First-principles data

crystal; space group; lab value; theory; remark; result
In₄Te₃; R3̄m, no. 166; In4Te3 (Pnnm): formation enthalpy = -235.5 kJ/mol (powder, 298.15 K, bomb calorimetry of the reaction with Te to InTe); r2SCAN+SOC; -; ΔH_f -0.3 eV/atom
K₂AcLaS₄; P2/m, no. 10; -; r2SCAN meta-GGA; without LO-TO splitting; maximum zone-center phonon frequency (no LO-TO splitting) 254 cm⁻¹